Calculated properties

Crystal  Space group  Case  Method  Remark  Result  measured
InGa2As2Sb  P3m1  Te substituting for As (next to 1 Ga and 3 In), 25% Te  SCAN  -  N(E) within ~0.4 eV of E<sub>F</sub> 0.255 states/eV per atom  -
orthorhombic Cd1 In1 (010)  Cmmm  t<sub>film</sub> = 4.7 Å  revPBE  doubtful  electronic density of states at the Fermi level N(E<sub>F</sub>) 0.690 states/eV per atom  -
tetragonal Cu2 Te2 Tl1  I4/mmm  -  DFT-r2SCAN  -  N(E) within ~0.2 eV of E<sub>F</sub> 0.336 states/eV per atom  -
wurtzite CdS  P63mc  As substituting for S, 1 in 24  DFT-PBEsol  -  energy of substitution 2.51 eV  -
tetragonal Bi1 Na1 S2  I4<sub>1</sub>/amd  -  WC  doubtful: the k-points may have missed a band edge, or a crossing of bands  calculated band gap 0.73 eV  Bi1 Na1 S2 (alloy, Fm-3m): band gap = 1.4 eV (nanostructure, optical absorption)
SnGe  F-43m  (110) surface, 10.8 Å film, hydrogen-capped  DFT-r2SCAN  -  electron affinity 3.77 eV  -
monoclinic B6 Mg2 Mn1 (001)  C2/m  t<sub>film</sub> = 12.4 Å  DFT-PBE  -  E<sub>vac</sub> − E<sub>F</sub> 3.66 eV  -
tetragonal Cu1 S1  P4<sub>2</sub>/mmc  Cu-site Al (AlCu), substitution level 1/16  r²SCAN+rVV10  -  N(E) within ~0.4 eV of E<sub>F</sub> 0.383 states/eV per atom  -
Cd2SSe  Pmn21  -  DFT-r2SCAN  -  cell length a 4.249 Å; cell parameter along the b axis 8.509 Å; cell parameter along the c axis 6.000 Å; crystallographic density D<sub>x</sub> 5.142 g cm⁻³; avg. NN distance r<sub>NN</sub> 2.575 Å; minimum interatomic distance 2.548 Å  -
ZnCdSi2Bi4  I-4  -  SevenNet-0 (machine-learned potential)  -  heat of formation 0.31 eV atom⁻¹  -
tetragonal Fe1 Mn1 Ni1 (110)  I4mm  t<sub>film</sub> = 6.9 Å  MEAM (force field)  not the ground state  surface energy γ 1.94 J m⁻²  -
orthorhombic Ca1 F2 (010)  Pmc2<sub>1</sub>  t<sub>film</sub> = 4.2 Å  DFT-r2SCAN  -  electron affinity 2.41 eV  -
Co2HfSi2  I4/mmm  -  DFT-PBE  -  atomic volume 13.5 Å³/atom  -
trigonal Cu1 S2 Zn1 (11-20)  P3m1  t<sub>film</sub> = 5.5 Å  PET-OMat-S (machine-learned potential)  -  surface energy γ 0.45 J m⁻²  -
hexagonal Cd1 Cl1 H1 O1  P6<sub>3</sub>mc  Cd-site Al (AlCd), substitution level 1/8  DFT-r2SCAN  doubtful: it includes the strain energy of another functional's geometry  energy of substitution -1.28 eV  -
trigonal Al1 Ir1  P3m1  neutral vacancy on the Al sublattice (VAl) (site 3 of 4), in-plane strain: -3% biaxial, plane: (0001), cell size: 32 atoms, μ_Al at the Al-rich limit  DFT-r2SCAN  doubtful: it includes the strain energy of another functional's geometry  ΔE<sub>f</sub> 1.63 eV  -